Simulation summary

GaAlSe<sub>2</sub> [Pnma] by DD-r2SCANH → calculated electronic band gap 2.00 eV
Mg<sub>3</sub>Zn<sub>4</sub>O<sub>7</sub> [R3m] by SevenNet-l3i5 (machine-learned potential) → volume per atom 12.3 Å3/atom
WCo<sub>2</sub>Ni [I4/mmm] by SevenNet-0 (machine-learned potential) → wavenumber of the lowest-lying optical phonon at the Brillouin zone centre (negative if imaginary) 136.5 cm-1
Sr<sub>2</sub>CN<sub>2</sub>I<sub>2</sub> [C2/m] by PBEsol (remark: without LO-TO splitting) → highest phonon wavenumber at q = 0 (without LO–TO splitting) 2040 cm-1
LiScI<sub>4</sub> [P2/m] by PET-OMat-S+D3(BJ) (machine-learned potential) → volume per atom 33.1 Å3/atom
AlGa<sub>2</sub>P<sub>2</sub>Sb [Cm] by GW (G0W0@HSE06) → calculated electronic band gap 1.72 eV
MgCdZn<sub>3</sub>Te<sub>5</sub> [Imm2] by HSE06 → calculated minimum vertical band gap 2.159 eV
NbWAu<sub>2</sub> [Pmmm], in the NbWIr<sub>2</sub> lattice by r2SCAN → calculated electronic band gap 0.00 eV
CsLi<sub>3</sub>Br<sub>4</sub> [Pm-3m] by PBEsol → heat of formation -1.43 eV per atom
CdN<sub>6</sub> [C2], +1.2% [100] uniaxial strain by HSE06 → calculated electronic band gap 3.51 eV
NaGaSe<sub>2</sub> [I-42d] by DD-r2SCANH → calculated electronic band gap 3.50 eV
FrCsAgGaF<sub>6</sub> [F-43m] by PBEsol → volume per atom 17.1 Å3/atom
Ti<sub>3</sub>C<sub>2</sub> [C2/m] by r2SCAN → λ 0.232, electron MFP at 300 K 8.922 nm
magnesium sulfide (MgS) [P4<sub>2</sub>/mnm], P = 4 GPa by optB88-vdW → volume per atom 22.4 Å3/atom [measured: MgS (Fm-3m) at ambient pressure: volume = 17.61 Å³/atom (diffraction)]
Cs<sub>5</sub>H<sub>3</sub>F<sub>2</sub> [C2/m], -1.2% isotropic strain within the (001) plane by PET-MAD-S 1.6 (machine-learned potential) → volume per atom 29.3 Å3/atom
HfThCl8 [I-4m2], +1.5% biaxial strain in the (110) plane by r2SCAN → ε<sub>s</sub> 16.1
LiGaSSe [R3m] by r2SCAN+D3(BJ) → mass density 4.062 g/cm³, nearest-neighbor distance averaged over all atoms 2.453 angstrom, lattice parameter a 3.591 angstrom, c-axis lattice parameter 41.22 angstrom, average Li-site bond length (4 nearest neighbors) 2.457 angstrom
CuAgGaBO<sub>4</sub> [I-4] by PBEsol+D3(BJ) → calculated electronic band gap 0.00 eV
K<sub>4</sub>SSe [R-3m] by HLE17 → CBM effective mass 0.43 m_e
AgB [R-3m] by HSE06 → volume per atom 12.4 Å3/atom
β-germanium nitride, -1% isotropic strain within the (10-10) plane by PBEsol → ε<sub>s</sub> 10.2 [measured: Ge3N4 (phase not stated): static permittivity = 6.5 (film)]
CaSc<sub>2</sub>ZrO<sub>6</sub> [R3], strained +3.6% in shear between [11-20] and [0001] by r2SCAN0 → calculated electronic band gap 7.21 eV
TaNbRu4Rh2 [P4/mmm] by LAK → density of states within about 0.2 eV of the Fermi energy 0.898 states/eV per atom
Sn<sub>6</sub>S<sub>2</sub>Se<sub>3</sub>Te [C2/m] by PBEsol → heat of formation -0.41 eV per atom
BaCdAg<sub>2</sub>Zn [F222] by HISS (remark: without LO-TO splitting) → highest phonon wavenumber at q = 0 (without LO–TO splitting) 131 cm-1
hafnium silicate (HfSiO<sub>4</sub>) [P-42<sub>1</sub>m] by BLYP → volume per atom 10.6 Å3/atom [measured: HfSiO4 (I41/amd): volume = 10.73 Å³/atom (diffraction)]
LaHBrI [R3m], P = 1 GPa by HSE06+D3 → volume per atom 26.8 Å3/atom
Cd2AlBiO6 [R3] by OFR2 → CBM effective mass 0.18 m_e
Cr<sub>2</sub>Mn [Cmcm], -0.8% isotropic strain within the (010) plane by PBEsol → density of states within about 0.2 eV of the Fermi energy 1.218 states/eV per atom, E<sub>strain</sub> 2.122 meV per atom, average in-plane stress (tensile positive) -3.910 GPa
MgCd<sub>2</sub>HgSe<sub>4</sub> [Amm2] by PBEsol → CBM effective mass 0.04 m_e
NiSnF<sub>6</sub> [R-3] by LDA → calculated electronic band gap 1.11 eV
NbIr3 [Pm-3m], +2.25% biaxial strain in the (001) plane by HSE06 → wavenumber of the lowest-lying optical phonon at the Brillouin zone centre (negative if imaginary) 122.0 cm-1